[r2SCAN+D3(BJ)] monoclinic SiSSe (C2/m): mean atomic volume = 26 Å³/atom
[DFT (PBEsol)] PbAl2ZrO6 (P-3m1): elastic constant C13 = 141.5 GPa, elastic constant C33 = 321.0 GPa, elastic constant C44 = 79.66 GPa, Poisson's ratio νH in the Hill approximation = 0.337, aggregate compressional wave velocity VP = 6.279 km/s, transverse wave speed cT in a polycrystalline solid = 3.114 km/s
[PET-OMAD-S (machine-learned potential)] rhombohedral Ga3AlPAs3 (R3m), -2.4% biaxial strain in the (11-20) plane (remark: without LO-TO splitting): maximum zone-center phonon frequency (no LO-TO splitting) = 385 cm⁻¹
[DFT (PBEsol)] trigonal MoCdInF6 (P312): reciprocal of the direction-averaged inverse hole effective mass = 3.245 mₑ, VRH shear modulus G = 9.03 GPa, VRH Young's modulus = 24.60 GPa, elastic constant C11 = 61.79 GPa, elastic constant C12 = 42.59 GPa, elastic constant C13 = 22.88 GPa
[PET-MAD-S 1.6+D3(BJ) (machine-learned potential)] RbMg4PAs2 (P4/mmm): mean atomic volume = 25 Å³/atom
[DFT-LDA] orthorhombic CBrN (Pmmn) (remark: doubtful: it relaxed to a cell whose proportions differ from the given one's by over 8%; without LO-TO splitting): maximum zone-center phonon frequency (no LO-TO splitting) = 2194 cm⁻¹ [experiment: highest zone-centre phonon 2190 cm⁻¹ (polycrystal, 78 K, Raman)]
[r2SCAN meta-GGA] rhombohedral KRhF6 (R-3): lowest zone-center optical phonon frequency (negative if imaginary) = -326.1 cm⁻¹
[SCAN+rVV10] tetragonal AgGaGeSe4 (I-4): electron effective mass = 0.16 mₑ
[DFT-LDA] trigonal CsBaSbBr6 (P312) (remark: doubtful: it relaxed to a cell whose proportions differ from the given one's by over 8%): elastic constant C13 = 9.63 GPa, elastic constant C33 = 10.48 GPa, elastic constant C44 = 4.87 GPa, Poisson's ratio νH in the Hill approximation = 0.383, aggregate compressional wave velocity VP = 2.063 km/s, transverse wave speed cT in a polycrystalline solid = 0.898 km/s
[DFT-LDA] hexagonal ZrPdGe (P6_3mc): mean atomic volume = 17 Å³/atom
[PET-OMAD-S (machine-learned potential)] orthorhombic Sr3Ga4 (Immm): incompressibility = 32 GPa
[DFT (PBEsol)] Na2ZnSnSe3S (Cm) (remark: doubtful): mean electronic dielectric constant ε∞ = 5.582, isotropically averaged refractive index n(λ → ∞) = 2.363
[r2SCAN meta-GGA] trigonal Sr3TiAl2O9 (P-3m1), +0.5% biaxial strain in the (0001) plane: DOS within ~0.4 eV of EF = 0.548 states/eV per atom, strain energy = 0.650 meV atom⁻¹, average in-plane stress (σxx + σyy)/2 (tensile > 0) = 1.764 GPa
[r2SCAN meta-GGA] cubic HfPtSi (F-43m): lowest zone-center optical phonon frequency (negative if imaginary) = 183.5 cm⁻¹, mean κ_lat (T = 300 K) = 23.04 W m⁻¹ K⁻¹, directionally averaged lattice thermal conductivity at 300 K without isotope scattering = 23.91 W m⁻¹ K⁻¹
[DFT (PBEsol)] monoclinic ZnCu2SnTe3Se (Cm): enthalpy of formation = -0.2 eV/atom
[DFT (PBEsol)] orthorhombic PtBiTe (Pmn2_1): enthalpy of formation = -0.3 eV/atom
[DFT (PBEsol)] rhombohedral Ag3Au3O4 (R-3m): mean atomic volume = 16 Å³/atom
[DFT (PBEsol)] rhombohedral TiNbCN (R-3m): enthalpy of formation = -1.2 eV/atom
[r2SCAN meta-GGA] tetragonal AgCuHgSnTe4 (I-4), at 6 GPa: a = 6.199 Å, c-axis length = 12.04 Å, density = 7.188 g/cm^3, nearest-neighbor distance averaged over all atoms = 2.571 Å, shortest center-to-vertex distance in the Ag coordination polyhedron = 2.679 Å, maximum first-shell Ag–neighbour separation r_max = 2.679 Å
[PET-OMat-S (machine-learned potential)] cubic HfRuCoAl (F-43m): mean atomic volume = 15 Å³/atom
[r2SCAN+D3(BJ)] HfZrTiS6 (P3m1): elastic constant C13 = 8.55 GPa, elastic constant C33 = 39.96 GPa, elastic constant C44 = 11.24 GPa, Poisson's ratio νH in the Hill approximation = 0.215
[r2SCAN+D3(BJ)] MgCd2HgTe4 (P-42m), at 1 GPa: mean atomic volume = 34 Å³/atom
[DFT (PBEsol)] tetragonal Cd2SnGeAs4 (I-4): mean atomic volume = 26 Å³/atom
[PET-OMat-S (machine-learned potential)] stannite-type copper manganese tin sulfide, +0.5% biaxial strain in the (110) plane: lowest zone-center optical phonon frequency (negative if imaginary) = 71.24 cm⁻¹